Computed values

[DFT-r2SCAN] Ba₂YGaTe₅ [Ima2, #46]: V/N = 39 A^3/atom; vs observed: Ba2YGaTe5 (Cmc21): volume = 34.73 Å³/atom (153 K, diffraction)
[r2SCAN+rVV10] Cs2Se2 [Pbam]: V/N = 37 A^3/atom
[DFT-r2SCAN] Pa₄VSeS₄ [R3m, #160]: V/N = 21 A^3/atom
[r2SCAN+rVV10] BaCa(CO₃)₂ (barium calcium carbonate) [R3m, #160]: V/N = 13 A^3/atom; vs observed: BaCa(CO3)2 (P21): volume = 13.45 Å³/atom (diffraction)
[DFT-r2SCAN] Lu₅Pt₂In₄ [Pbam, #55]: V/N = 23 A^3/atom
[r2SCAN+U] Pr₂NiZrO₆ [P2₁/c, #14]: V/N = 13 A^3/atom
[DFT-r2SCAN] Gd₃Sc₂Sn₃ [P6₃/mcm, #193]: V/N = 27 A^3/atom
[DFT-PBE] NdZrB₂S [P3m1, #156]: V/N = 15 A^3/atom
[r2SCAN+U] LuCoO₃ (lutetium cobalt oxide) [Cmcm, #63]: V/N = 10 A^3/atom; vs observed: LuCoO3 (Pnma): volume = 10.01 Å³/atom (diffraction)
[DFT-PBE] defect chalcopyrite zinc aluminum selenide: V/N = 25 A^3/atom; vs observed: volume = 23.58 Å³/atom (diffraction)
[DFT-PBE] Rb₂AgAsSe₄ [Fddd, #70]: V/N = 35 A^3/atom
[r2SCAN+D4] NSF₃ [Pnma, #62]: V/N = 15 A^3/atom